{"formula": "AuTe2Cl", "sg": "Cmcm", "case": "at 2 GPa", "xc": "DFT (PBE)", "V/N [Å^3/atom]": 26.6, "observed": "AuTe2Cl (Cmcm) at ambient pressure: volume 26.16 Å³/atom (diffraction)"}
{"formula": "Hf2Sr2O5Te", "sg": "I422, #97", "case": "at 4 GPa", "xc": "DFT (r2SCAN)", "relative change in volume ΔV/V_0 [%]": -3.302}